Calculated properties

We ran HSE06@PBE on Ruddlesden-Popper distrontium stannate (I4/mmm) (+1.6% biaxial strain in the (110) plane, other dimensions held) and found that its calculated Eg is 4.18 eV. In experiments on unstrained Sr2SnO4 (Cmce), the optical gap is 4.6 eV (roughly, at an unstated temperature, by optical absorption).
We ran Tersoff (force field) on 19H-carborundum (+2.25% biaxial strain in the (11-20) plane, other dimensions held) and found that its elastic strain energy is 18.10 meV per atom and its average in-plane stress (tensile positive) is 12.54 GPa.
When cubic gallium sesquioxide (Ga2O3) (Ia-3) (at 5 GPa) is calculated with PET-OMAD-S (machine-learned potential), the mean atomic volume is 9.8 Å³ per atom. As measured, Ga2O3 (C2/m) at ambient pressure has a volume of 10.44 Å³/atom (273 K, diffraction).
When TiSnGe2O8 (Cmmm) is calculated with DFT-PBEsol, the calculated Eg is 1.67 eV.
When orthorhombic Zr2VRu3Si3 (Amm2) (+1.8% shear strain between [100] and [010]) is calculated with PET-OMat-S (machine-learned potential), the elastic strain energy is 1.773 meV per atom and the shearing stress is 2.057 GPa.
We ran DFT-PBEsol on orthorhombic MgCd2S3 (Imm2) (on the lattice of MgCd2Se3) (remark: without LO-TO splitting) and found that its highest-frequency Γ mode without LO–TO splitting is 263 1/cm.
We ran HSE06@PBE on tetragonal Sr2ZrSnO6 (P4/mmm) and found that its calculated Eg is 3.99 eV.
When trigonal Ge2VSbTe5 (P3m1) (+1% uniaxial strain along [11-20]) is calculated with rev-vdW-DF2, the length of lattice vector a is 4.161 Å, the c-axis lattice parameter is 16.62 Å, the density is 6.329 g/cm3, the ⟨dNN⟩ is 2.869 Å, the shortest Ge nearest-neighbour distance is 2.877 Å and the longest Ge bond length in the first coordination shell is 3.106 Å.
We ran PBE+D3(BJ) on TiMoS2Se2 (P3m1) (+1.5% uniaxial strain along [11-20], other dimensions held) and found that its elastic strain energy is 1.972 meV per atom and its uniaxial stress σ (positive in tension) is 2.388 GPa.
We ran GFN1-xTB (tight binding) on trigonal W4S3Se4Te (P3m1) and found that its mean atomic volume is 18.1 Å³ per atom.
We ran DFT (r2SCAN) on tetragonal ordered CsBr0.5I0.5 (P4/mmm) (remark: doubtful) and found that its hole effective mass (harmonic mean over directions) is 1.395 m_0.
We ran PET-OMat-S (machine-learned potential) on PdCoGaAl (P4mm) (at 4 GPa) and found that its mean atomic volume is 13.0 Å³ per atom.
When tetragonal ordered AlP0.5As0.5 (P-4m2) (+4.5% shear strain between [001] and [110]) is calculated with DFT (r2SCAN), the elastic strain energy is 8.582 meV per atom and the shearing stress is 2.826 GPa.
We ran DFT-PBE on rhombohedral Na2NbOsO6 (R-3) (remark: doubtful: it includes the strain energy of another functional's geometry) and found that its ΔEf is -1.82 eV per atom.
When zinc-blende CdTe (F-43m) (-0.5% uniaxial strain along [111]) is calculated with hybrid DFT (HSE06), the calculated Eg is 1.39 eV. When unstrained CdTe (zincblende, F-43m) is measured, the band gap is 1.56 eV (300 K).
When tetragonal ordered Ga0.8Al0.2P (I-4) is calculated with mBJ, the calculated minimum direct energy gap is 2.910 eV.
We ran PET-MAD-S 1.6 (machine-learned potential) on monoclinic ordered Zr0.25Ti0.75Si (P2_1/m) (+0.75% uniaxial strain along [010]) and found that its elastic strain energy is 0.577 meV per atom and its uniaxial stress σ (positive in tension) is 1.496 GPa.
When CsKAgSbCl6 (P42/mmc) is calculated with PET-OMat-S (machine-learned potential), the G_VRH is 7.20 GPa, the Hill Young's modulus EH is 19.40 GPa, the C11 is 26.28 GPa, the C12 is 16.34 GPa, the C13 is 14.77 GPa and the C33 is 51.80 GPa.
We ran rigid-ion Morse (force field) on tetragonal TiSi3O8 (P-4m2) (Pmm2 order) and found that its mean atomic volume is 18.5 Å³ per atom.
We ran DFT-PBEsol on an atomically thin sheet of InGaSSe (+0.75% biaxial strain in its plane) and found that its calculated minimum direct energy gap is 1.305 eV.
When an atomically thin sheet of SnSSe (+2.4% biaxial strain in its plane) is calculated with hybrid DFT (HSE06) (remark: doubtful), the electron affinity (EA) is 4.94 eV.
We ran DFT-PBE on monoclinic Mg3In2N4 (C2/c) and found that its average distance from the In site to its 4 nearest neighbors is 2.225 Å.
When trigonal ordered Hf0.2Ti0.8Se2 (P-3m1) (-0.75% biaxial strain in the (0001) plane) is calculated with PBE+D3(BJ), the mean atomic volume is 21.0 Å³ per atom.
When monoclinic ordered GeS0.5Se0.5 (P2_1/m) is calculated with DFT-PBEsol, the electron band mass is 0.25 m_0.